Simulation summary

| formula | space group | case | method | remark | result | observed |
|---|---|---|---|---|---|---|
| CsMnBr3 | P63/mmc | -2% biaxial strain in the (0001) plane | HISS | not the ground state | maximum atom-resolved spin moment 4.652 Bohr magnetons | unstrained CsMnBr3 (P63/mmc): ordered moment = 3.3 μB (for Mn, neutron diffraction) |
| Cr1 F6 Fr1 | #166 | AFM, alternating (10-11) planes | GGA-PBEsol | - | total magnetic moment per atom 0.00 μ_B/atom | - |
| Pb3 Se5 Sn3 Te1 | #12 | - | PET-OMAD-S (machine-learned potential) | - | ΔHf -0.44 eV atom⁻¹ | - |
| C1 N3 Nb1 Zr3 | #123 | - | r²SCAN | - | density 7.329 g/cm^3; avg. NN distance rNN 2.268 angstrom; lattice parameter along the a axis 4.583 angstrom; lattice parameter c 4.536 angstrom; ⟨d⟩ from the Nb site to its 6 NNs 2.284 angstrom | - |
| Cu3 Fe1 Ni3 | #107 | - | PBEsol+DMFT | - | maximum long-time d-shell magnetic moment in the paramagnetic phase 2.136 Bohr magnetons; largest instantaneous d-electron local moment 2.533 Bohr magnetons | - |
| Au1 Mg2 Pt9 | #123 | - | rev-vdW-DF2 | - | volume per atom 15.5 Å^3/atom | - |
| tungsten diselenide | #187 | under an applied pressure of 2 GPa | evGW@r2SCAN | - | theoretical Eg 1.79 eV | WSe2 (P-6m2): optical gap = 1.74 eV (film, 1 layer, 0 K, photoluminescence of the neutral exciton) |
| Al2 S2 Se1 Te1 Zn1 | #1 | - | r²SCAN | - | average electron effective mass 0.28 m₀ | - |